Formula  Space group  System  Method  Remark  Result  experiment
Ca2 Mg1 Sr1  Cmcm, no. 63  -  r2SCAN meta-GGA  -  formation energy per atom -0.01 eV/atom  -
AuPS4  P-1  -  rev-vdW-DF2  -  cell volume per atom 25.4 Å³/atom  volume = 26.50 Å³/atom (diffraction)
P2 S6 Sr2  P2_1/c, no. 14  -  AMSET (on r2SCAN's bands)  -  electron drift mobility in the photodiode 5.4 cm²/Vs; mobility μp of holes in the photodiode material 2.5 cm²/Vs  -
Ga3 N3 O1 Zn1(100) surface  P1, no. 1  -  r2SCAN meta-GGA  -  surface energy per unit area 1.65 J m⁻²  -
Ga2 O5 Pb1  Cmcm, no. 63  gap: HSE06, wavelength: 589, thickness: 500  r2SCAN meta-GGA  -  computed EP at the smallest direct gap 0.00 eV  -
Ga2 Mg2 Te5  P-3m1, no. 164  -  r2SCAN+rVV10  -  cell volume per atom 29.7 Å³/atom  -
chalcopyrite copper aluminum diselenide  I-42d, no. 122  -  B3LYP  -  computed direct gap Eg^dir 2.43 eV; computed band-gap energy (incl. SOC) 2.39 eV; mass density 4.50 g cm⁻³; signed distance to the hull of all other phases (positive above) -72 meV per atom  band gap = 2.5 eV (optical absorption and thermoreflectance), band gap = 2.67 eV (chalcopyrite, 298 K), density = 4.7 g/cm³ (chalcopyrite)
C3 Ta1 Zr2  Immm, no. 71  -  r2SCAN meta-GGA  -  cell volume per atom 12.3 Å³/atom  -
Ag3 P1 Se4  Pmn2_1, no. 31  -  r2SCAN meta-GGA  -  mass density 5.71 g cm⁻³; signed distance to the hull of all other phases (positive above) 2 meV per atom; energy of cohesion 2.92 eV/atom  -
beta-Ga2O3  C2/m  -  r2SCAN with independent particles and HSE06's gap  -  Abbe number 42.4; difference in optical absorption threshold between polarizations 0.67 eV; ε∞ (IPA) 3.46; theoretical maximum solar cell efficiency for a film 500 nm thick 0.0 %; α(589 nm) 0.00 per μm  electronic permittivity = 3.57 (β)
Sc5 Te4(210) surface  I4/m, no. 87  -  r2SCAN+rVV10  -  surface energy per unit area 0.61 J m⁻²  -
Ga1 O5 Sb1 Sr1  C2/c, no. 15  -  r2SCAN meta-GGA  -  magnetic moment per atom 0.00 Bohr magnetons per atom  -
Ta13 W3(010) surface  Amm2, no. 38  -  r2SCAN meta-GGA  -  surface energy per unit area 2.76 J m⁻²  -
As1 O4 Tl1 Zn1  P2_1, no. 4  -  G0W0 with the Bethe-Salpeter equation (from r2SCAN)  -  lowest zero-momentum exciton energy EX (G0W0/BSE) 5.20 eV; computed excitonic binding energy entering the optical bandgap 0.64 eV  -
Ag3 In1 Rb2  Pmma, no. 51  -  r2SCAN meta-GGA  -  cell volume per atom 30.1 Å³/atom  -
fcc samarium(111) surface  -  -  r2SCAN meta-GGA  -  surface energy per unit area 0.95 J m⁻²  -
Ni1 O24 P6 V4  P-1, no. 2  -  r2SCAN+U  -  shear modulus G 66 GPa; Young's modulus 164 GPa  -
N1 Ti1 Zr2  Immm, no. 71  -  r2SCAN meta-GGA  -  K0 148 GPa  -
Ga3 P1 Se3  Pmn2_1, no. 31  -  r2SCAN meta-GGA  -  K0 45 GPa  -
NaErTi2O6  Pmn21  gap: HSE06, wavelength: 589, thickness: 500  r2SCAN with independent particles and HSE06's gap  -  difference in optical absorption threshold between polarizations 0.04 eV; α(589 nm) 0.00 per μm; theoretical maximum solar cell efficiency for a film 500 nm thick 0.0 %; ε∞ (IPA) 4.89; Abbe number 21.2  -
Th2Zn17-type Sm2Fe15Al2  R-3m  -  r2SCAN meta-GGA  4f moments left out  maximum on-site magnetic moment 2.81 μ_B; μ0M 1.59 T; absolute spin polarisation at the Fermi level 51 %; energy by which FM order is favored over the best competing order 105 meV per magnetic atom  -
K1 Ni1 O4 Sb1  Cm, no. 8  -  r2SCAN+U  -  cell volume per atom 14.4 Å³/atom  -
Ga2 Mn6 Sn4 Th1(10-11) surface  P6/mmm, no. 191  -  r2SCAN meta-GGA  -  surface energy per unit area 1.08 J m⁻²  -
Hf5 N5 Zr1  C2/m, no. 12  -  r2SCAN meta-GGA  -  K0 247 GPa  -